DFT results

PBEsol gives CoNiSn₂ [P3̄m1] an energy of formation of -0.20 eV per atom.

PBEsol predicts that calcite-type SrCO₃ [R3̄c] (uniaxial [11̄00] strain of -3%) (remark: doubtful) has a hole mass (harmonic mean over directions) of 2.360 m_e.

HSE03 gives a two-dimensional structure of TiS₂ (in the unit cell of TiSe₂) an ionization potential of 6.40 eV.

non-SCC DFTB (tight binding) gives C₂Si₃ [Cm] (uniaxially strained by -3.6% along [100], zero transverse strain) an energy relative to the unstrained cell of 8.536 meV/atom and a uniaxial stress, positive in tension of -6.266 GPa.

PBE+D3(BJ) gives CsAuF2 [R-3m] a mean electron mass of 0.52 electron masses.

LDA predicts that a sheet of SnPbSSe (-0.75% biaxial strain in its plane) (remark: doubtful) has an electron affinity of 3.64 eV.

PBE0 gives Pb₂TiSnO₆ [P4/mmm] a calculated smallest direct gap of 3.774 eV.

PBEsol gives NiCo₂SiGe [P3m1] a volume of 12.0 Å³ per atom.

HSE06 predicts that HfTi3O8 [C222] (+2.25% uniaxial strain along [100]) has a calculated band gap of 3.69 eV.

PBEsol predicts that MgZnAl₄O₈ [F4̄3m] (remark: without LO-TO splitting) has a top optical phonon of 750 cm⁻¹.

As measured, unstrained MgTa2O6 (P42/mnm) has a volume of 11.38 Å³/atom (diffraction). PBEsol predicts that trirutile-type MgTa₂O₆ (uniaxial [001] strain of +2.4%) has a volume of 11.5 Å³ per atom.

PBE+D3 predicts that Sn₃SSe₅ [R3] (+1.5% equibiaxial strain in (0001), other strain components zero) has an energy relative to the unstrained cell of 4.616 meV/atom and a mean in-plane stress, positive in tension of 1.748 GPa.

rVV10 gives HfTa₂NbC₄ [R3m] (in the unit cell of HfTa₂VC₄) a calculated band gap of 0.00 eV.

PBE predicts that CuPt-ordered InGaSb2 [R3m] (at 3 GPa) has a lattice constant a of 4.438 Å, a lattice constant c of 21.80 Å, a density of 5.735 g/cm³, a mean distance to the nearest neighbour of 2.679 Å, a shortest distance from Ga to its first shell of neighbours of 2.635 Å and a longest distance from Ga to its first shell of neighbours of 2.687 Å.

PBE predicts that Zr₄Cr₂C₃N₃ [P4mm] (NM calculation) has a density of states within about 0.4 eV of the Fermi level of 0.725 states/eV per atom and an energy relative to the ferromagnetic start of 415.9 meV per Cr atom.

revPBE gives Zr₂Nb₂MoC₅ [R3̄m] a calculated band gap of 0.00 eV.

rev-vdW-DF2 gives VSn2S5Se [P3m1] (-2.4% uniaxial strain along [1-100]) a density of states within about 0.2 eV of the Fermi level of 0.217 states/eV per atom, a spin polarisation near the Fermi level of 89.92 %, a largest spin moment on one atom of 1.153 μB, an energy relative to the unstrained cell of 4.372 meV/atom and a uniaxial stress, positive in tension of -2.661 GPa.

As measured, LiI (NaCl structure, Fm-3m) at ambient pressure has a band gap of 6.1 eV. HSE06@PBE predicts that LiI [Fm-3m] (at 2 GPa) has a calculated smallest direct gap of 5.604 eV.

r2SCAN predicts that Na₂O [Pn3̄m] (in the unit cell of Ag₂O) has a lowest optical phonon at the zone centre (negative if imaginary) of -132.3 cm⁻¹.

r2SCAN predicts that PaCl₄ [I4₁/amd] has a largest spin moment on one atom of 0.927 μB.

Experiment gives Fe3Pt (Pm-3m) a volume of 12.97 Å³/atom (diffraction). MACE-MPA-0 (machine-learned potential) predicts that L12 Fe₃Pt has a volume of 13.1 Å³ per atom.

LDA gives ZrGe₂SiO₈ [C2/m] a lattice constant a of 8.682 Å, a lattice constant b of 5.910 Å, a lattice constant c of 4.446 Å, a density of 5.719 g/cm³, a mean distance to the nearest neighbour of 1.832 Å and a β of the conventional cell of 92.03 °.

WC gives HfZr₂SnS₈ [C2/m] (remark: doubtful: it includes the strain energy of another functional's geometry) an energy of formation of -1.25 eV per atom.

AM05 predicts that PdNi₃Al₄ [P4/mmm] has a density of states within about 0.2 eV of the Fermi level of 0.388 states/eV per atom.